{"formula": "fluorite cadmium difluoride", "sg": "Fm-3m, no. 225", "xc": "vdW-DF", "calculated band gap [eV]": 2.89, "experiment": "band gap 8.0 eV (approximate)"}
{"formula": "monoclinic ZrHfCl8", "sg": "P2, no. 3", "xc": "rVV10", "calculated band gap [eV]": 3.55}
{"formula": "rhombohedral Cd2PI", "sg": "R3m, no. 160", "case": "(11-20) slab, 6.5 Å thin film", "xc": "r2SCAN meta-GGA", "calculated band gap [eV]": 1.95}
{"formula": "B2 CoTi", "sg": "Pm-3m, no. 221", "xc": "DFT (PBE)", "remark": "doubtful", "calculated band gap [eV]": 0.00, "experiment": "band gap 0 eV (a metal, no gap)"}
{"formula": "InScYN3", "case": "thin (010)-oriented layer, thickness ≈ 7 Å, indices referred to the ordered cell, Lu substituted for the outermost Y", "xc": "DFT (PBE)", "calculated band gap [eV]": 1.17}
{"formula": "rhombohedral AlInO3", "sg": "R3c, no. 161", "xc": "DFT-LDA", "calculated band gap [eV]": 2.39}
{"formula": "triclinic AlGa5P6", "sg": "P1, no. 1", "xc": "r2SCAN meta-GGA", "calculated band gap [eV]": 1.90}
{"formula": "orthorhombic CoFeMn", "sg": "Fmm2, no. 42", "xc": "DFT (PBEsol)", "calculated band gap [eV]": 0.00}
{"formula": "ilmenite-type magnesium metastannate", "sg": "R-3, no. 148", "xc": "r2SCAN+D3(BJ)", "calculated band gap [eV]": 3.64, "experiment": "MgSnO3 (phase not stated): optical gap 3.38 eV (film, direct allowed, spray-deposited from 1:1 Mg:Sn solution, annealed at 500 C, Tauc plot)"}
{"formula": "rhombohedral NaNCO", "sg": "R3m, no. 160", "case": "(11-20) slab, 6.9 Å thin film", "xc": "DFT (PBE)", "calculated band gap [eV]": 4.70}
{"formula": "Ti", "sg": "Cmcm", "xc": "DFT (PBE)", "calculated band gap [eV]": 0.00, "experiment": "Ti (hexagonal): band gap 0 eV (a metal, no gap)"}
{"formula": "Ba2BiTaO6", "sg": "C2/m", "xc": "HSE06@PBE", "calculated band gap [eV]": 3.59, "experiment": "Ba2BiTaO6 (R-3): band gap 3.2 eV (film, 40 nm, optical absorption)"}
{"formula": "orthorhombic BiK3S4", "sg": "Cmc21, no. 36", "xc": "PBE+D3", "remark": "doubtful", "calculated band gap [eV]": 1.14}
{"formula": "monoclinic selenium disulphide", "sg": "C2, no. 5", "xc": "HSE06@PBE", "calculated band gap [eV]": 2.12}
{"formula": "SiGeO4", "sg": "Cmmm", "xc": "DFT (PBEsol)", "calculated band gap [eV]": 2.59}
{"formula": "SrRuO3", "sg": "Pnma", "xc": "HSE03", "calculated band gap [eV]": 0.00, "experiment": "band gap 0 eV (a metal, no gap)"}
{"formula": "BaSrMn2O6", "sg": "P-6m2", "xc": "HSE06 hybrid DFT", "remark": "not the ground state", "calculated band gap [eV]": 2.66}
{"formula": "KMo3Te3", "sg": "P63/m", "xc": "DFT (PBE)", "calculated band gap [eV]": 0.00}
{"formula": "tetragonal SnCs2ICl5", "sg": "I4mm, no. 107", "xc": "B3LYP", "calculated band gap [eV]": 2.95}
{"formula": "CuPt-ordered AlGaAs2", "sg": "R3m, no. 160", "case": "(11-20) slab, 6.1 Å thin film", "xc": "HSE06@PBE", "calculated band gap [eV]": 0.94}
{"formula": "low cristobalite (silicon(IV) oxide)", "case": "(001) slab, 5.3 Å thin film", "xc": "DFT (PBEsol)", "calculated band gap [eV]": 3.37, "experiment": "bulk SiO2 (phase not stated): band gap 9.0 eV (indirect)"}
{"formula": "In4B2As3P3", "sg": "P1", "xc": "HSE06 hybrid DFT", "calculated band gap [eV]": 0.84}
{"formula": "monoclinic Bi4S3Te3", "sg": "C2/m, no. 12", "case": "nanosheet, 2 layers thick", "xc": "PBE+D3(BJ)", "remark": "doubtful: the gap is so narrow that the bands may be crossed or inverted", "calculated band gap [eV]": 0.11, "experiment": "bulk Bi2Te1.5S1.5 (alloy, R-3m): band gap 0.2 eV (ARPES at 10-80 K)"}
{"formula": "LiAg2", "sg": "P-3m1", "xc": "DFT (PBEsol)", "calculated band gap [eV]": 0.00}
{"formula": "orthorhombic MoWS4", "sg": "Pmma, no. 51", "xc": "PBE0@PBE", "calculated band gap [eV]": 2.04, "experiment": "MoWS4 (alloy, P63/mmc): band gap 1.4 eV (photoluminescence at ambient conditions)"}
{"formula": "monoclinic SnZrS4", "sg": "P2/m, no. 10", "case": "nanosheet, 1 ML", "xc": "HSE06 hybrid DFT", "calculated band gap [eV]": 1.19}
{"formula": "tetragonal In4SbAsP2", "sg": "P-42m, no. 111", "xc": "HSE06 hybrid DFT", "calculated band gap [eV]": 0.16}
{"formula": "β-Si3N4", "sg": "P63/m", "xc": "HSE03", "calculated band gap [eV]": 5.50, "experiment": "Si3N4 (amorphous): band gap 5.0 eV (stoichiometric)"}
{"formula": "cubic GaAuLi2", "sg": "F-43m, no. 216", "xc": "WC", "calculated band gap [eV]": 0.00}
{"formula": "columbium", "case": "(110) slab, 4.7 Å thin film", "xc": "DFT-LDA", "calculated band gap [eV]": 0.00, "experiment": "bulk Nb (Im-3m): band gap 0 eV (a metal, no gap)"}
{"formula": "monoclinic hafnium zirconate", "sg": "P21/m, no. 11", "case": "(010) slab, 3.6 Å thin film", "xc": "LAK", "calculated band gap [eV]": 4.25}
{"formula": "InTe", "sg": "I4/mcm", "case": "(101) surface, 8.1 Å film", "xc": "DFT (PBEsol)", "calculated band gap [eV]": 0.18, "experiment": "bulk InTe (tetragonal TlSe-type, I4/mcm): band gap 0.4 eV (77 K, scanning tunnelling spectroscopy)"}